Calculated properties

With DFT (PBE), we obtain for the (10-10) surface of NiPd in P-3m1, #164 (slab thickness = 4.7 Å) a work function φ of 5.09 eV. Calculations on a sheet of MoSe2 with WC yield an EA of 3.69 eV. Calculations on the (11-20) surface of BaAgAs in P63/mmc, #194 (slab thickness = 9.0 Å) with PBE0@PBE yield a calculated lowest direct band-gap energy E_dir of 1.568 eV. With PBE+D3(BJ), we obtain for Mo4ReS10 in Cm, #8 a mean interlayer spacing ⟨d⟩ of 6.001 Å. Calculations on the (110) surface of LaNi2SiGe in I4mm (4.1 Å film) with DFT-LDA yield a density of electronic states g(E) within roughly 0.2 eV on either side of the Fermi level of 0.764 states/eV per atom. Calculations on wurtzite magnesium telluride in P63mc, #186 with DFT (PBE) yield an atomic volume of 34.5 Å3/atom. When it is measured, the volume is 33.00 Å³/atom (diffraction). Calculations on Sc8AlInN10 in P-1, #2 with MACE-MPA-0 (machine-learned potential) yield a ΔHf of -1.63 eV atom⁻¹. With DFT (PBEsol), we obtain for the (0001) surface of hcp yttrium in P63/mmc, #194 (slab thickness = 13.9 Å) a density of electronic states g(E) within roughly 0.2 eV on either side of the Fermi level of 2.320 states/eV per atom.